First-principles data

intermetallic PdPt2Au2Ag in Amm2
functional: EAM (force field)
volume per atom: 15.8 Å³ per atom

Mg2SiGeAs4 in I-4
functional: SevenNet-0 (machine-learned potential)
volume per atom: 24.8 Å³ per atom

orthorhombic CsPbBr3
functional: PBEsol
volume per atom: 36.6 Å³ per atom
lab value: volume 39.66 Å³/atom (293 K, diffraction)

intermetallic LiSc2Pt in Fm-3m
functional: LDA
volume per atom: 16.8 Å³ per atom

intermetallic Ta3In5 in Im-3m
functional: PBEsol
volume per atom: 19.6 Å³ per atom

In2GaSb3 (indium gallium antimonide) in I-4m2
functional: PBE
volume per atom: 34.3 Å³ per atom

hcp Ag in P63/mmc
functional: PBEsol
volume per atom: 16.7 Å³ per atom
lab value: volume 17.81 Å³/atom (diffraction)

BaSrPb2O6 (barium strontium lead oxide) in Imm2
functional: LDA
volume per atom: 15.2 Å³ per atom

Ba2TiSnO6 in P4/mmm
functional: rigid-ion Morse (force field)
volume per atom: 13.4 Å³ per atom

RuB2 in Pmmn
functional: PET-MAD-S 1.6 (machine-learned potential)
volume per atom: 9.0 Å³ per atom
lab value: volume 8.97 Å³/atom (diffraction)

intermetallic TiVFe2 in P4/mmm
functional: PET-OMat-S (machine-learned potential)
volume per atom: 12.4 Å³ per atom

intermetallic VPtNi in Imm2
functional: SevenNet-0 (machine-learned potential)
volume per atom: 13.1 Å³ per atom

In2Ga4PAs5 in Pm
functional: LDA
volume per atom: 23.5 Å³ per atom

zinc-blende BP in F-43m
functional: LAK
volume per atom: 11.8 Å³ per atom
lab value: volume 11.77 Å³/atom (diffraction)

HfPdSi (hafnium palladium silicide) in Pnma
functional: PBE
volume per atom: 16.4 Å³ per atom
lab value: volume 16.05 Å³/atom (diffraction)

RhO2 (rhodium oxide) in P42/mnm
functional: PBE
volume per atom: 10.6 Å³ per atom

intermetallic CoPt in R-3m
functional: LDA
volume per atom: 12.8 Å³ per atom
lab value: CoPt (P4/mmm): volume 13.34 Å³/atom (diffraction)

Li2TaSbO6 in R-3
functional: PBE
volume per atom: 10.8 Å³ per atom

intermetallic Fe3CoPtNi in P3m1
functional: EAM (force field)
volume per atom: 11.5 Å³ per atom

intermetallic Mg5Al2Zn in Amm2
functional: SevenNet-l3i5 (machine-learned potential)
volume per atom: 19.9 Å³ per atom

In2GaAl2P2As3 in Pm
functional: PBEsol
volume per atom: 23.8 Å³ per atom

CdZnSeTe in R3m
functional: Stillinger-Weber (force field)
volume per atom: 28.1 Å³ per atom

V2HfSi in Fm-3m
functional: MACE-MPA-0 (machine-learned potential)
volume per atom: 14.9 Å³ per atom

LaYO3 in P21/m
functional: MACE-MPA-0 (machine-learned potential)
volume per atom: 15.2 Å³ per atom

LiBiS2 (lithium bismuth sulfide) in R-3m
functional: PET-OMat-S (machine-learned potential)
volume per atom: 21.7 Å³ per atom

LaAlFe2O6 (lanthanum aluminum iron oxide) in R32
functional: MACE-MPA-0 (machine-learned potential)
volume per atom: 11.6 Å³ per atom

orthorhombic MgSiN2 in Pna21
functional: PBEsol
volume per atom: 10.7 Å³ per atom

CdSn2CuO4 in P4mm
functional: PBE+D3(BJ)
volume per atom: 14.8 Å³ per atom

YTaO4 (yttrium tantalum oxide) in C2/m
functional: PBE
volume per atom: 15.4 Å³ per atom
lab value: YTaO4 (P2/c): volume 12.25 Å³/atom (diffraction)

CsGeI3 in R3m
functional: WC
volume per atom: 39.6 Å³ per atom
lab value: volume 42.79 Å³/atom (293 K, diffraction)

IrPtSi2 (iridium platinum silicide) in Pmn21
functional: LDA
volume per atom: 14.3 Å³ per atom

SiO2 in Pna21
functional: PET-MAD-S 1.6 (machine-learned potential)
volume per atom: 14.7 Å³ per atom
lab value: SiO2 (P3121): volume 12.56 Å³/atom (diffraction)